compound & symmetry & case & experiment & method & remark & result \\
\hline
tetragonal Bi2O2Se & I4/mmm & (101) face & - & DFT-r2SCAN & - & E_surf 0.45 J m-2 \\
trirutile LiNbWO6 & - & - & - & DFT-HSE06 & - & calculated E_g^dir 4.01 eV; crystallographic density D_x 6.21 g/cm^3; E_compound − E_competing phases 23 meV/atom \\
orthorhombic LaCu3 intermetallic & Pnma & - & - & DFT-r2SCAN & - & shear elastic modulus 22 GPa; Young's modulus E 62 GPa \\
C15 LuFe2 & - & - & saturation moment per atom 0.99 μB (4.2 K, saturation magnetization) & DFT-r2SCAN & - & total magnetic moment per atom 1.24 μB/atom \\
Ru5Rh7 & Amm2 & - & - & r2SCAN+rVV10 & - & shear elastic modulus 140 GPa; Young's modulus E 366 GPa \\
hexagonal Zr3Ti2Al3 intermetallic & P63/mcm & (10-12) face & - & DFT-r2SCAN & - & E_surf 1.87 J m-2 \\
monoclinic Cu2HgGeTe3S & Cm & - & - & r2SCAN+rVV10 & - & volume 25.9 A^3/atom \\
orthorhombic Dy2O2(CO3) & Cmcm & - & - & DFT-r2SCAN & - & E_form -3.09 eV/atom \\
tetragonal HfTi4BN4 & I4/m & - & - & DFT-r2SCAN & - & E_form -1.66 eV/atom \\
monoclinic scandium phosphide ScP5 & P21/m & (100) face & - & DFT-r2SCAN & - & valence band maximum below the vacuum level 4.85 eV \\
SrTm2S4 & Pnma & - & - & DFT-r2SCAN & 4f moments left out & total magnetic moment per atom 0.00 μB/atom \\
orthorhombic bismuth zinc oxide Bi2ZnO5 & Pbca & zinc self-interstitial & - & the study of a defect in DD-RSH-CAM (with r2SCAN's lattice and size correction) & - & E_C − E_D (DD-RSH-CAM) 0.29 eV; min(E_T − E_V, E_C − E_T) for the deepest defect level in DD-RSH-CAM 0.29 eV \\
Ba7B4S13 & C2/c & - & - & r2SCAN+rVV10 & - & E_form -1.76 eV/atom \\
Nd4Au5Zn3 & Pm & neutral Zn vacancy & - & DFT-r2SCAN & 4f moments left out & change in net magnetic moment per vacancy 0.00 μ_B \\
ilmenite-type NaBiO3 & - & - & - & DFT-r2SCAN & - & optical dielectric constant calculated with r2SCAN 4.01 \\
monoclinic yttrium copper rhodium oxide Y7Cu16RhO32 & C2 & - & - & r2SCAN+U & - & maximum local moment m_max 0.62 μ_B; magnetisation μ_0M 0.16 T; energy of the lowest non-ferromagnetic order relative to the ferromagnetic state 3 meV per magnetic atom \\
monoclinic tantalum vanadium oxide Ta3VO8 & Cm & - & - & DFT-r2SCAN & - & total magnetic moment per atom 0.00 μB/atom \\
tetragonal zinc beryllium selenide Zn3BeSe4 & I-42m & - & - & DFT-r2SCAN & - & minimum directional electron effective mass 0.17 m₀; m*_e along the heaviest axis 0.18 m₀; splitting between the lowest and next conduction bands at the conduction band minimum 0.80 eV; minimum energy separation to the next conduction band for states near the CBM 0.73 eV; abs(E_c↑ − E_c↓) 0.00 eV; hole effective mass in the lightest direction 0.64 m₀ \\
Ir3Sn4 & Pnma & (101) surface & - & DFT-r2SCAN & - & E_surf 0.98 J m-2 \\
Tl2HfF6 & P-3m1 & - & - & DFT-HSE06 & - & calculated E_g^dir 6.25 eV \\
C49 TiSi2 & - & - & - & DFT (LDA) & - & total magnetic moment per atom 0.00 μB/atom \\
tetragonal GdHfRh2 intermetallic & P4/mmm & (110) face & - & DFT-r2SCAN & - & E_surf 1.37 J m-2 \\
monoclinic LiSb3O8 & C2/c & (11-1) face & - & DFT-r2SCAN & - & E_surf 1.37 J m-2 \\
tetragonal YMgSn2 intermetallic & I-42m & (101) face & - & DFT-r2SCAN & - & work function 3.87 eV \\
NbGeSb & P4/nmm & (001) surface & - & DFT-r2SCAN & - & work function 4.96 eV \\
Ga7Al24AsN32 & Cm & - & - & r2SCANh & - & E_form -1.33 eV/atom \\
chalcopyrite CdSnAs2 & I-42d & (110) surface, slab: large & - & the study of adsorption in HSE06 (starting from r2SCAN+rVV10's structures) & - & hydrogen adsorption energy calculated with the HSE06 hybrid functional 0.01 eV \\
MnP-type ZrTe & - & - & - & DFT-r2SCAN & - & crystallographic density D_x 7.33 g/cm^3; E_compound − E_competing phases 25 meV/atom; cohesive energy 4.99 eV/atom; electronic density of states at the Fermi level N(E_F) 0.37 per eV per atom \\
monoclinic niobium vanadium sulfide Nb5V3S20 & Cm & (10-1) face & - & r2SCAN+rVV10 & - & E_surf 0.34 J m-2 \\
hexagonal tantalum gallium nitride Ta2GaN & P63/mmc & - & - & DFT-PBEsol & - & crystallographic density D_x 13.76 g/cm^3; E_compound − E_competing phases 97 meV/atom; electronic density of states at the Fermi level N(E_F) 0.30 per eV per atom \\
monoclinic cesium zinc tin phosphide Cs2Zn3SnP4 & Cm & - & - & DFT-HSE06 & - & calculated E_g^dir 0.82 eV; calculated band gap including spin-orbit coupling 0.81 eV \\
SrAl4O7 & C2/c & - & - & DFT-r2SCAN & - & degree of elongation of the equilibrium particle shape 1.16; particle flatness (Wulff model) 1.094; fractional area of the dominant set of symmetry-equivalent faces on the Wulff polyhedron 30 %; average surface energy of the equilibrium crystal shape 1.37 J m-2; formation energy of a 5 nm nanoparticle -3.173 eV/atom; sphericity of the Wulff shape 0.93 \\